Calculations on C4HfSiTa2 in P3m1 with HISS yield a mean atomic volume of 13.4 A^3/atom. With LDA+SOC, we obtain for Ge2WZr2 in P4/mbm a mean atomic volume of 17.0 A^3/atom. Calculations on C7H4Cl2O in P2_1 (+1.5% biaxial strain in the (001) plane) with HSE06+D3 yield a mean atomic volume of 13.1 A^3/atom. Measurements on unstrained C7H4Cl2O (P21) find a volume of 12.56 Å³/atom (120 K, diffraction). Calculations on Sb4Sc5Se in I4/m with HSE06 yield a mean atomic volume of 24.2 A^3/atom.